Calculated properties

r²SCAN gives full-Heusler Ru2MnGe (remark: in its own antiferromagnetic order) a net spin moment of 0.00 Bohr magnetons per atom.
PBE+D3 gives the lanthanum silicide La3Si2 in P4/mbm, no. 127 a net spin moment of 0.00 Bohr magnetons per atom.
LAK predicts that XA-type Fe2CoSi has a net spin moment of 1.57 Bohr magnetons per atom. As measured, it has a saturation moment per atom of 1.3 μB (polycrystal, 1.8 K, SQUID magnetometry).
B3LYP gives BaFe2Se3 in Pnma (remark: in its own antiferromagnetic order) a net spin moment of 0.00 Bohr magnetons per atom.
optB86b-vdW gives GdPd in Cmcm (remark: in its own antiferromagnetic order) a net spin moment of 0.00 Bohr magnetons per atom.
LDA predicts that the Gd-Ni compound GdNi in Cmcm, no. 63 (remark: in its own antiferromagnetic order) has a net spin moment of 0.00 Bohr magnetons per atom. Experiment gives GdNi (Cmcm) a saturation moment per atom of 3.6 μB (orthorhombic CrB type, earlier magnetization measurement).
r²SCAN+D3 predicts that the Gd-Pd-Bi compound GdPdBi in F-43m, no. 216 (remark: in its own antiferromagnetic order) has a net spin moment of 0.00 Bohr magnetons per atom.
HSE06+D3 gives half-Heusler titanium cobalt antimonide a net spin moment of 0.00 Bohr magnetons per atom.
PBE+D3 gives ferrous metasilicate in Pbca, no. 61 (remark: D3 may have made this false; it relaxed far from the starting structure; in its own antiferromagnetic order) a net spin moment of 0.00 Bohr magnetons per atom.
BEEF-vdW predicts that CeSi in Pnma has a net spin moment of 0.63 Bohr magnetons per atom. In the lab, it shows a saturation moment per atom of 0.875 μB (orthorhombic FeB-type, single crystal).
r²SCAN gives siderite (iron carbonate) (remark: in its own antiferromagnetic order) a net spin moment of 0.00 Bohr magnetons per atom.
optB88-vdW predicts that the gadolinium silicide Gd5Si3 in P63/mcm, no. 193 has a net spin moment of 4.60 Bohr magnetons per atom.
BLYP gives the barium manganese antimonide BaMn2Sb2 in I4/mmm, no. 139 (remark: in its own antiferromagnetic order) a net spin moment of 0.00 Bohr magnetons per atom.
HSE06+D3 predicts that 1T-vanadium diselenide (remark: in its own antiferromagnetic order) has a net spin moment of 0.00 Bohr magnetons per atom.
vdW-DF2 gives Eu2ZnGe2OS6 in P-421m, no. 113 (remark: in its own antiferromagnetic order) a net spin moment of 0.00 Bohr magnetons per atom.
PBE+U predicts that alpha-manganese(II,III) oxide (remark: in its own antiferromagnetic order) has a net spin moment of 0.00 Bohr magnetons per atom. In experiments on it, the saturation moment per atom is 0.2643 μB (spinel, single crystal, magnetometry).